DFT results

delafossite CuAlO2 in R-3m; r²SCAN0; atomic volume: 9.8 A^3/atom [experiment: volume = 10.04 Å³/atom (diffraction)]